When Mo4GeC2As [P-6m2] is calculated with MACE-MPA-0 (machine-learned potential), the bulk modulus is 235 GPa.
As measured, LaFeO3 (Pnma) has an ordered moment of 4.4 μB (for Fe, at 110 K, by neutron diffraction, on a polycrystal). When LaFeO3 [R-3c] (spins up-up-down-down) is calculated with WC, the density of states within about 0.4 eV of the Fermi level is 0.610 states/eV per atom, the largest spin moment on one atom is 2.768 μB and the energy relative to the parallel start is 115.6 meV per Fe atom.